Calculated properties

compound & symmetry & system & lab value & functional & remark & result \\
\hline
orthorhombic Bi1 In1 O4 & Cmmm, #65 & N$_{\mathrm{O}}$ defect (next to 2 Bi and 1 In), 1/16 substitution & - & HSE06 & doubtful: the cell isn't fully relaxed & calculated widest gap near the Fermi level 0.760 eV; calculated gap between filled and empty levels 0.760 eV; net spin moment of the cell 1 μB; largest spin moment on one atom 0.866 μB \\
rhombohedral S6 Se1 Zn7 & R3m, #160 & - & - & LDA & - & calculated widest gap near the Fermi level 1.425 eV; calculated gap between filled and empty levels 1.425 eV \\
trigonal Cd2 Hg1 S6 Zn3 & P3m1, #156 & Ga$_{\mathrm{Zn}}$ defect (site 1 of 3), 1/12 substitution & - & HSE06 & - & calculated widest gap near the Fermi level 1.312 eV; calculated gap between filled and empty levels 0.000 eV \\
Hf2GeSiO8 & Cmm2 & V substituting for Si, 1 in 4 & - & DD-r²SCANH & - & calculated widest gap near the Fermi level 3.971 eV; calculated gap between filled and empty levels 3.971 eV; net spin moment of the cell 1 μB; largest spin moment on one atom 0.876 μB \\
ilmenite-type zinc metasilicate & - & B$_{\mathrm{Si}}$ defect, 1/8 substitution & - & DD-RSH-CAM & - & calculated widest gap near the Fermi level 4.871 eV; calculated gap between filled and empty levels 0.000 eV; net spin moment of the cell 1 μB; largest spin moment on one atom 0.284 μB \\
La2CN3Cl & Cmmm & - & - & PBEsol & - & calculated widest gap near the Fermi level 1.762 eV; calculated gap between filled and empty levels 1.762 eV \\
monoclinic Hf1 O7 Si2 Sn1 & C2, #5 & Ge$_{\mathrm{Si}}$ defect, x_Ge = 16.7% & - & HSE06 & - & calculated widest gap near the Fermi level 4.109 eV; calculated gap between filled and empty levels 4.109 eV \\
chalcopyrite silver aluminium diselenide & I-42d, #122 & - & band gap = 2.7 eV (powder, diffuse reflectance) & TASK & - & calculated widest gap near the Fermi level 2.781 eV; calculated gap between filled and empty levels 2.781 eV \\
orthorhombic O4 Pd1 Sr2 & Pbam, #55 & Cl$_{\mathrm{O}}$ defect (next to 1 Pd), 1/16 substitution & - & HSE06 & doubtful: a hybrid seldom loses a moment, so this one has probably kept a false state from its start & calculated widest gap near the Fermi level 1.500 eV; calculated gap between filled and empty levels 0.000 eV; net spin moment of the cell 0.000 μB; largest spin moment on one atom 0.000 μB \\
orthorhombic AgAlO$_{2}$ (silver aluminium oxide) & Pna2$_{1}$, #33 & - & band gap = 2.95 eV (powder) & HSE06 & - & calculated widest gap near the Fermi level 2.396 eV; calculated gap between filled and empty levels 2.396 eV \\
cubic perovskite potassium metatantalate & - & - & band gap = 3.5 eV (perovskite, approximate) & HSE06 & - & calculated widest gap near the Fermi level 3.574 eV; calculated gap between filled and empty levels 3.574 eV \\
GaBiO4 & Cmmm & - & - & HSE06 & - & calculated widest gap near the Fermi level 1.733 eV; calculated gap between filled and empty levels 0.774 eV \\
Cd2HgSe3 & Imm2 & As substituting for Hg, 1 in 5 & - & PBEsol & doubtful: it relaxed to a cell whose proportions differ from the given one's by over 8% & calculated widest gap near the Fermi level 0.602 eV; calculated gap between filled and empty levels 0.000 eV \\
orthorhombic CdP$_{2}$ (cadmium diphosphide) & Pna2$_{1}$, #33 & - & CdP2 (phase not stated): band gap = 2.02 eV & DD-PBE0 & - & calculated widest gap near the Fermi level 2.017 eV; calculated gap between filled and empty levels 2.017 eV \\
InGa2P3 & P3m1 & - & - & r2SCAN & - & calculated widest gap near the Fermi level 1.308 eV; calculated gap between filled and empty levels 1.308 eV \\
lithium niobite (LiNbO$_{2}$) & - & In$_{\mathrm{Li}}$ defect, 1/8 substitution & - & PBEsol & - & calculated widest gap near the Fermi level 1.231 eV; calculated gap between filled and empty levels 1.231 eV \\
orthorhombic Al10 Ge2 O19 & Cmc2$_{1}$, #36 & N$_{\mathrm{O}}$ defect (site 15 of 15), 1/38 substitution & - & r²SCAN+D3(BJ) & - & calculated widest gap near the Fermi level 2.189 eV; calculated gap between filled and empty levels 2.189 eV \\
monoclinic Al4 As5 In4 Sb3 & Cm, #8 & - & - & HISS+SOC & - & calculated widest gap near the Fermi level 0.995 eV; calculated gap between filled and empty levels 0.995 eV \\
tetragonal GeS$_{2}$ (germanium disulphide) & P4$_{2}$/nmc, #137 & - & GeS2 (amorphous): optical gap = 3.07 eV (298 K, Tauc gap) & LDA+SOC & - & calculated widest gap near the Fermi level 0.986 eV; calculated gap between filled and empty levels 0.986 eV \\
orthorhombic Cu$_{3}$PSe$_{4}$ (copper selenophosphate) & Pmn2$_{1}$, #31 & Ga$_{\mathrm{Cu}}$ defect (site 1 of 2), 1/12 substitution & undoped Cu3PSe4 (Pmn21): band gap = 1.35 eV (optical band gap) & HSE06 & - & calculated widest gap near the Fermi level 0.202 eV; calculated gap between filled and empty levels 0.202 eV \\
monoclinic TeO$_{2}$ (tellurium(IV) oxide) & C2/c, #15 & - & TeO2 (α, P41212): optical gap = 3.75 eV & M08-SO & - & calculated widest gap near the Fermi level 6.591 eV; calculated gap between filled and empty levels 6.591 eV \\
Cu2ZnSnS4 & I-4 & Ge substituting for Zn, 1 in 4 & - & r2SCAN & - & calculated widest gap near the Fermi level 0.280 eV; calculated gap between filled and empty levels 0.280 eV \\
tetragonal Al3 As2 Ga1 Sb2 & P-4m2, #115 & - & - & HSE12 & - & calculated widest gap near the Fermi level 1.793 eV; calculated gap between filled and empty levels 1.793 eV \\
monoclinic Mg3 Nb2 O8 & C2/m, #12 & F$_{\mathrm{O}}$ defect (next to 1 Nb), 1/16 substitution & - & HSE06 & - & calculated widest gap near the Fermi level 3.260 eV; calculated gap between filled and empty levels 2.276 eV; net spin moment of the cell 1 μB \\